DFT results

crystal, space group, system, experiment, method, result
cubic BaTiO3, -, -, "band gap 3.41 eV (thermal gap from high-temperature equilibrium conductivity (above 600 C), conductivity minimum vs PO2)", GW (G₀W₀@PBEsol), calculated minimum direct band gap 3.248 eV
SnGeO4, -, "isolated sheet, +0.8% uniaxial strain along the shortest lattice vector", -, PET-MAD-S 1.6 (machine-learned potential), strain energy per atom 0.718 meV per atom; 2D uniaxial stress σ (positive in tension) 1.071 N/m
Ca6PAs3, R-3m, -, -, DFT (LDA), reciprocal of the direction-averaged inverse hole effective mass 0.622 m₀
Re2Se3Te, Pmn21, -, -, DFT (LDA), DOS within ~0.4 eV of E_F 0.754 states/eV per atom
MnNbGe2, P21, -, -, PET-OMat-S (machine-learned potential), lowest q = 0 optical phonon frequency ν_opt (minus sign if imaginary) 94.86 cm-1
KCu4S3, P4/mmm, -, "a = 3.908, c = 9.28 Å (KCu4S3 type, single crystal, X-ray diffraction), density 4.565 g/cm³ (tetragonal, X-ray density)", DFT-PBEsol, lattice parameter a 3.816 Å; c lattice constant 9.196 Å; ρ 4.829 g/cc; average nearest-neighbor distance ⟨d_NN⟩ 2.424 Å
WZ InP, -, -, "InP (P63mc): band gap 1.42 eV (nanostructure, 300 K, photoluminescence)", r2SCAN0, calculated band gap 2.2 eV
SnC, P63mc, -, -, HSE06@PBE, calculated band gap 1.4 eV